Calculated properties

1. monoclinic Au2N2C2SO in Pm, on the lattice of Ag2N2C2SO: r²SCAN+D3(BJ) (remark: doubtful) hole effective mass (harmonic mean over directions) 1.037 mₑ
2. rhombohedral LaRhH6 in R-3m: HSE06 B_0 70 GPa
3. hexagonal NiSnPd3Al in P-6m2: PET-OMat-S (machine-learned potential) B_0 148 GPa
4. hexagonal Bi2Ge3O9 in P6_3/m, -2.4% biaxial strain in the (11-20) plane: HSE06+D3(BJ) theoretical direct band gap 4.449 eV
5. orthorhombic Fe3CoPtNi7 in Pmmm: AM05 (remark: doubtful: it includes the strain energy of another functional's geometry) ΔE_f -0.08 eV per atom
6. Ag2HgGeSe2Te2 in P1: GGA-PBEsol cell volume per atom 28.9 A^3/atom
7. L12 LaSn3 in Pm-3m: HSE06 theoretical energy gap 0.00 eV [expt.: band gap = 0 eV (a metal, no gap)]
8. tetragonal CaTiN2 in I-42d: HSE06 theoretical direct band gap 3.850 eV, hole effective mass (harmonic mean over directions) 1.075 mₑ